| Formula | Space group | Case | Theory | Result | expt. |
|---|---|---|---|---|---|
| tetragonal CsAuBr₃ perovskite | - | - | HSE06 hybrid DFT | a-axis lattice constant 7.954 Å; cell length c 11.731 Å | a = 7.759, c = 11.308 Å (tetragonal distorted perovskite, powder X-ray diffraction) |
| calcium zinc oxysulfide | P6₃mc | structure from r2SCAN relaxation | mBJ | calculated E_gap 4.5 eV | band gap = 4.27 eV (powder, diffuse reflectance) |
| szomolnokite (FeSO₄·H₂O) | C2/c | - | PBE0, Reuss's bound, as under hydrostatic pressure | bulk modulus 44 GPa | bulk modulus = 45.2 GPa (high-pressure XRD) |
| filled skutterudite CeFe4P12 | Im-3 | - | revTPSS | shear modulus (isotropic average) 142 GPa; isotropic Young's modulus 333 GPa; isotropic Poisson's ratio 0.176; stiffness matrix element C11 379 GPa; stiffness matrix element C12 67.3 GPa; stiffness matrix element C13 67.3 GPa | - |
| strontium azide | Fddd | - | r²SCANh | electronic contribution to the dielectric constant 2.78 | - |
| tungsten tetraboride | P6₃/mmc | - | PBEsol, Reuss's bound at 300 K, on the crystal relaxed again in that | bulk modulus 288 GPa | WB4 (hexagonal hP10, P63/mmc): bulk modulus = 262.5 GPa (single crystal, 295 K, single-crystal X-ray diffraction under pressure to 54 GPa) |
| HgF2 | Fm-3m | - | PET-OMat (a learned potential that was trained on PBE), at its own relaxed structure and not DFT's | volume 15 A^3/atom | volume = 14.17 Å³/atom (diffraction) |
| enargite-type copper thiophosphate | - | structure from r2SCAN relaxation | DD-RSH-CAM with spin-orbit coupling | calculated smallest direct band-gap energy Eg,dir 2.75 eV | - |
| Th2Se5 | Pbcn | on the r2SCAN structure | DD-RSH-CAM with spin-orbit coupling | calculated smallest direct band-gap energy Eg,dir 1.31 eV | - |
| OsO4 | C2/c | - | PET-MAD (a learned potential that was trained on r²SCAN), at its own relaxed structure and not DFT's | formation energy from the elements -1.0 eV per atom | formation enthalpy = -94.2 kcal/mol (yellow, 298 K) |
| SmScO3 | Pnma | - | DFT (PBEsol) | a-axis lattice constant 5.745 Å; b-axis lattice constant 7.923 Å; cell length c 5.483 Å | a = 5.762, b = 7.967, c = 5.534 Å (diffraction, on the paper's own axes) |
| paramelaconite (Cu₄O₃) | - | - | BEEF-vdW | formation energy from the elements -0.5 eV per atom | - |